When Y2O3 (Ia-3) is measured, the volume is 14.87 Å³/atom (diffraction). We ran DFT-PBEsol on Gd2S3-type Y2O3 [Pnma] and found that its volume is 12.5 Å³ per atom.

We ran HSEsol on AgZn<sub>2</sub>Zr [Cmcm] and found that its theoretical band gap is 0.00 eV.

We ran optB88-vdW on a neutral antimony-site vacancy in S<sub>2</sub>SbSc<sub>4</sub> [P2<sub>1</sub>/m] (supercell size: 28 atoms, reference: pure elements) (remark: doubtful: it includes the strain energy of another functional's geometry) and found that its formation energy is 3.34 eV.

When a BaMg<sub>2</sub>S<sub>3</sub>(010) slab [Immm] (10.3 Å thick layer) is calculated with hybrid DFT (HSE06), the electron affinity is 2.45 eV.

We ran hybrid DFT (HSE06) on the (11-20) surface of In3Ga2P2Sb3 [R3m] (6.5 Å film) and found that its ionization energy is 5.20 eV.

We ran DFT (r2SCAN) on an AsRhS(010) slab [Pmn2<sub>1</sub>] (9.4 Å thick layer) and found that its surface energy is 1.90 J/m².

When the (010) surface of BaN6 [P21/m] (4.3 Å film) is calculated with HISS (remark: doubtful: it includes the strain energy of another functional's geometry), the surface energy is 0.22 J/m².

When a neutral selenium-site vacancy (site 3 of 5) in Pt<sub>3</sub>Se<sub>5</sub>Te<sub>3</sub>Zr [P3m1] (calculated in a cell of 36 atoms) is calculated with HSEsol, the density of states within about 0.4 eV of the Fermi level is 0.251 states/eV per atom.

We ran r2SCAN+D3(BJ) on an arsenic substitutional on sulfur in a sheet of HfS<sub>2</sub>Se<sub>4</sub>Sn<sub>2</sub> (1 out of 6) and found that its theoretical widest gap near the Fermi level is 0.682 eV and its theoretical gap between filled and empty levels is 0.000 eV.

We ran MACE-MPA-0+D3(BJ) (machine-learned potential) on a CrH<sub>6</sub>K<sub>2</sub>Na(110) slab [Fm-3m] (8.5 Å thick layer) and found that its surface energy is 0.74 J/m².

When a molybdenum substitutional on iron in CaFe<sub>6</sub>Ge<sub>6</sub> [P6/mmm] (1 out of 18) is calculated with hybrid DFT (HSE06) (remark: doubtful: the run may have ended in a false, metastable or unconverged electronic or spin state), the density of states within about 0.4 eV of the Fermi level is 0.239 states/eV per atom, the spin polarisation near the Fermi level is -1.67 %, the net spin moment of the cell is 2.232 μB and the largest spin moment on one atom is 2.857 μB.

We ran PBEsol+DMFT on Ag2MnCl5 [P1] and found that its largest lasting moment of a d shell in the paramagnet is 4.034 μB and its largest instantaneous moment of a d shell is 4.124 μB.

We ran DFT (r2SCAN) on a neutral Ag vacancy (4-fold site) in Ag3As2O8 [P-1] (26-atom cell) and found that its density of states within about 0.4 eV of the Fermi level is 0.264 states/eV per atom.

We ran MS-B86bl on a neutral Al vacancy (next to 8 Al, 2 Nb and 2 Ta) in TaNbMoAl9 [Cm] (36-atom cell, from the pure elements) (remark: doubtful: it includes the strain energy of another functional's geometry) and found that its formation energy is 1.53 eV.

When Al<sub>2</sub>AsGa<sub>6</sub>P<sub>4</sub>Sb<sub>3</sub> [Cm] is calculated with DFT (r2SCAN), the volume is 23.6 Å³ per atom.

We ran TM on TiWMo2Si8 [P4/mmm] and found that its density of states within about 0.4 eV of the Fermi level is 0.223 states/eV per atom.